Simulation summary

Na (space group Im-3m) was studied in PBEsol, where its mean atomic volume equals 36.3 Å^3/atom. As measured, Na (Im-3m) has a volume of 37.98 Å³/atom (78 K, diffraction).
Within rigid-ion Morse (force field), ordered Sn0.5Ge0.5O2 (space group I4_1/a) is found to have a mean atomic volume of 10.9 Å^3/atom.
Within PET-OMat-S (machine-learned potential), In (space group I4/mmm) is found to have a mean atomic volume of 27.5 Å^3/atom. Experiment gives it a volume of 26.14 Å³/atom (diffraction).
Co2Si2Zr (space group I4/mmm) was studied in LDA, where its mean atomic volume equals 12.9 Å^3/atom.
Within PBE, fluorite-type SrCl2 (space group Fm-3m) is found to have a mean atomic volume of 29.4 Å^3/atom. As measured, SrCl2 (Fm-3m) has a volume of 28.23 Å³/atom (diffraction).
Within r2SCAN, rock-salt lead selenide (space group Fm-3m) is found to have a mean atomic volume of 29.4 Å^3/atom. In experiments on it, the volume is 28.71 Å³/atom (diffraction).
Within PBE, gold is found to have a mean atomic volume of 17.9 Å^3/atom. Experiment gives it a volume of 16.96 Å³/atom (diffraction).
Within PET-OMAD-S (machine-learned potential), wurtzite ZnS (space group P63mc) (at 10 GPa) is found to have a mean atomic volume of 17.3 Å^3/atom. Experimentally, ZnS (P63mc) at ambient pressure has a volume of 19.81 Å³/atom (diffraction).
C15 LaMg2 was studied in PET-OMat-S (machine-learned potential), where its mean atomic volume equals 28.2 Å^3/atom. Experiment gives it a volume of 28.14 Å³/atom (diffraction).
Within PBE, BaCu2S2 (space group I4/mmm) is found to have a mean atomic volume of 19.4 Å^3/atom. Experiment gives BaCu2S2 (Pnma) a volume of 19.67 Å³/atom (diffraction).
Within PBEsol, CN3Ti4 (space group Pm-3m) is found to have a mean atomic volume of 9.4 Å^3/atom.
GeHf2 (space group I4/mcm) ((001)-plane biaxial strain: -1.2%) was studied in PET-OMAD-S (machine-learned potential), where its mean atomic volume equals 18.6 Å^3/atom.
TiMoN (space group P3m1) was studied in r2SCAN, where its mean atomic volume equals 12.1 Å^3/atom.
spinel zinc thioaluminate was studied in PET-OMAD-S (machine-learned potential), where its mean atomic volume equals 17.7 Å^3/atom. As measured, it has a volume of 17.88 Å³/atom (diffraction).
Within PBE, HT-lithium cobalt oxide is found to have a mean atomic volume of 8.2 Å^3/atom. Experiment gives LiCoO2 (R-3m) a volume of 8.06 Å³/atom (diffraction).
AlIr2Ta (space group P4/mmm) was studied in LDA, where its mean atomic volume equals 14.2 Å^3/atom.